| Compound | Space group | Case | Theory | Remark | Result | expt. |
|---|---|---|---|---|---|---|
| La2CF | R-3m | - | r2SCAN meta-GGA | - | ρ 6.54 g/cm^3; formation energy with respect to competing phases 4 meV/atom; E_coh 5.76 eV per atom; density of states at the Fermi level 0.37 per eV per atom | - |
| Cs2HgTe2 | I4/mmm | - | r2SCAN+rVV10 | - | magnetization M 0.00 μB/atom | - |
| MgPt7 | Fm-3m | - | r2SCAN+rVV10 | - | G 78 GPa; elastic modulus (E) 212 GPa | - |
| Hf4TiC5 | R-3m | spin-orbit: if heavy | Ziman's formula (on r2SCAN's electron-phonon coupling, with PBEsol's spin-orbit correction) | - | relative increase in electron-phonon resistivity with temperature at 300 K in r²SCAN (spin-orbit correction included, if any) 0.506 % per K | - |
| Mn7GeN2 | P4/mmm | - | r2SCAN meta-GGA | - | G 65 GPa; elastic modulus (E) 163 GPa | - |
| CdNpO4 | Cmmm | - | r2SCAN meta-GGA | - | enthalpy of formation -2.48 eV per atom | - |
| CrB-type ZrPt | - | - | r2SCAN meta-GGA | - | enthalpy of formation -1.21 eV per atom | formation enthalpy -0.99 eV/atom |
| GdPb3 | Pm-3m | - | r2SCAN+rVV10 | - | mean atomic volume 28.2 A^3/atom | volume 28.13 Å³/atom (diffraction) |
| CsCl3 | Pnma | - | HSE06 hybrid DFT | - | enthalpy of formation -1.10 eV per atom | - |
| Nb2Te | C2/m | - | r2SCAN meta-GGA | - | plasma frequency anisotropy ωp,mid/ωp,max along the principal axes 0.95; flat-surface solar absorptance 44 %; light transmittance τv of a layer of thickness 10 nm under daylight illumination 20 %; plasmonic figure of merit −ε′/ε″ at 633 nm 0.00; R at 633 nm 55 %; polarised reflectance contrast ΔR at 633 nm 6 points | - |
| Ti5Te4 | I4/m | - | r2SCAN+rVV10 | - | ρ 6.17 g/cm^3; formation energy with respect to competing phases -73 meV/atom; E_coh 4.64 eV per atom; density of states at the Fermi level 0.49 per eV per atom | - |
| BaAgIn4 | Cmcm | - | GGA-PBEsol | - | mean atomic volume 26.2 A^3/atom | - |
| Ta3Mn2 | I4/mmm | j: 1.5, double counting: fixed, bands: r2scan, kelvin: 600 | r2SCAN+DMFT at 600 K with J = 1.5 eV and a fixed double counting, paramagnetic, with an assumed rate for phonons | with mostly assumed scattering | ρ (paramagnetic, DMFT, T = 600 K) 42.5 μΩ-cm; thermopower S (DMFT, PM phase, 600 K) 23 μV/K | - |
| skutterudite iridium triphosphide | - | - | r2SCAN meta-GGA | - | bulk modulus K 183 GPa | - |
| Ba8Bi4H2O | I4/mmm | (110) surface | r2SCAN meta-GGA | - | specific surface energy 0.50 J m⁻² | - |
| inverse spinel magnesium indate | Imma | - | AMSET without the carriers' screening of phonons (r2SCAN's bands fitted to HSE06's, with spin-orbit coupling) | - | AMSET-calculated electron mobility μe at 900 K 21 cm2/V·s; (S²σ)_max (n-type, T = 900 K, AMSET) 2.8 μW/(cm K²); thermoelectric power from AMSET for 10¹⁹ electrons/cm³ at 900 K -254 μV/K; zT_max (n-type, 900 K, assumed κ_lat) 0.20; electron mobility μe at 900 K along the second-highest-mobility axis (AMSET) 21 cm2/V·s; intrinsic electron–polar-phonon scattering rate at 900 K 289.8 per ps | - |